Calculated properties

| Formula | Space group | Case | Method | Remark | Result | measured |
|---|---|---|---|---|---|---|
| 87R-SiC | - | (11-20) biaxial strain, ε = +1.2% | DFT-HSE06 | - | volume 10.5 Å³/atom | unstrained SiC (R3m): volume = 10.36 Å³/atom (diffraction) |
| V$_{3}$Sb$_{2}$ | R-3m, #166 | - | DFT-r2SCAN | - | lattice constant a 5.487 Å; lattice constant c 20.45 Å; density 7.406 g/cm³; mean distance to the nearest neighbour 2.649 Å | a = 5.544, c = 20.353 Å (295 K, powder XRD), density = 7.27 g/cm³ (Fe3Sn2 type, X-ray density, X-ray diffraction) |
| Pd$_{3}$CoPtNi$_{5}$ | Pm, #6 | - | DFT-PBEsol | - | lattice constant a 6.340 Å; lattice constant b 2.629 Å; lattice constant c 7.562 Å; density 11.76 g/cm³; mean distance to the nearest neighbour 2.515 Å; β of the conventional cell 103.7 ° | - |
| Pb$_{5}$Ge$_{2}$Sn$_{3}$ | Imm2, #44 | - | DFT-r2SCAN | - | density of states within about 0.2 eV of the Fermi level 0.191 states/eV per atom | - |
| Bi$_{3}$InS$_{6}$ | R3m, #160 | - | HSE06+D3 | - | calculated smallest direct gap 1.601 eV | - |
| VHf$_{3}$S$_{4}$Te$_{4}$ | P3m1, #156 | sheared by +1.2% between the [11-20] and [0001] axes | mBEEF | doubtful: the cells may differ in a second way, such as a distortion that only some of them made, so their differences needn't come from the stated change | density of states within about 0.4 eV of the Fermi level 0.294 states/eV per atom; spin polarisation near the Fermi level 28.94 %; largest spin moment on one atom 1.727 μB | - |
| Ag2InSbSe4 | I-4m2 | +1% biaxial strain in the (001) plane, other dimensions held | DFT-r2SCAN | - | density of states within about 0.2 eV of the Fermi level 0.236 states/eV per atom; energy relative to the unstrained cell 2.342 meV/atom; mean in-plane stress, positive in tension 1.616 GPa | - |
| HfMn$_{3}$Mg$_{8}$ | P3m1, #156 | - | DFT-r2SCAN | - | calculated band gap 0.00 eV | - |
| NiCrSb$_{2}$ | P6$_{3}$/mmc, #194 | - | DFT-PBEsol | not the ground state | volume 18.0 Å³/atom | - |
| NbSn$_{4}$S$_{8}$Se$_{2}$ | P3m1, #156 | sheared by +1.5% between the [11-20] and [0001] axes | r²SCAN+rVV10 | - | mean distance to the nearest neighbour 2.569 Å; shortest distance from Se to its first shell of neighbours 2.641 Å; longest distance from Se to its first shell of neighbours 2.663 Å | - |
| NbS$_{2}$ | R-3m, #166 | +4.5% [1-100] uniaxial strain | r²SCAN+rVV10 | - | density of states within about 0.2 eV of the Fermi level 0.621 states/eV per atom; mean Fermi velocity 4.341 10⁵ m/s | - |
| ZnInGaSe$_{3}$Te | P1, #1 | -1.2% [100] uniaxial strain | PET-OMAD-S (machine-learned potential) | - | energy relative to the unstrained cell 0.409 meV/atom; uniaxial stress, positive in tension -0.390 GPa | - |
| InSbS$_{2}$ | P4/mmm, #123 | - | DFT-PBEsol | without LO-TO splitting | highest zone-center phonon 209 cm-1 | - |
| Ti$_{3}$SiGe | Cmcm, #63 | - | DFT-PBEsol | - | bulk modulus 132 GPa | - |
| In$_{3}$Se$_{4}$ | R-3m, #166 | at a pressure of 2 GPa | r²SCAN+D3(BJ) | - | volume 24.1 Å³/atom | - |
| Mg$_{2}$CdZnO$_{4}$ | Cmmm, #65 | - | SevenNet-0 (machine-learned potential) | - | volume 10.9 Å³/atom | - |